Simulation summary

half-Heusler HfPtGe (+2.4% biaxial strain in the (111) plane, other dimensions held) was studied in B3PW91, where its calculated minimum direct energy gap equals 1.748 eV.
Sc2AlN3 (P-3m1) was studied in WC, where its calculated minimum direct energy gap equals 1.779 eV.
AlBN2 (R3m) (at 3 GPa) was studied in HSE06, where its calculated minimum direct energy gap equals 5.471 eV.
Within TASK, MgCl2 (P42/mnm) is found to have a calculated minimum direct energy gap of 7.926 eV. Measurements on MgCl2 (R-3m) find a band gap of 9.2 eV.
Within rev-vdW-DF2, ordered Hf0.5Zr0.5S2 (P2/m) (-0.8% biaxial strain in the (001) plane) is found to have a calculated minimum direct energy gap of 0.952 eV.
Within WC, 2H-YCuO2 (P6_3/mmc) (-0.8% biaxial strain in the (10-10) plane) is found to have a calculated minimum direct energy gap of 2.735 eV.
NaSbSe2 (R-3m) (+0.75% biaxial strain in the (11-20) plane) was studied in HSE06, where its calculated minimum direct energy gap equals 1.472 eV, its strain energy Es equals 0.714 meV per atom and its avg. in-plane stress (+ = tension) equals 0.584 GPa. Experiment gives unstrained NaSbSe2 (Fm-3m) a band gap of 1.3 eV (298 K, approximate).
3R-MoSe2 (R3m) was studied in B1WC, where its calculated minimum direct energy gap equals 2.268 eV. In the lab, MoSe2 (P63/mmc) shows a smallest direct gap of 1.54 eV (spectroscopic ellipsometry).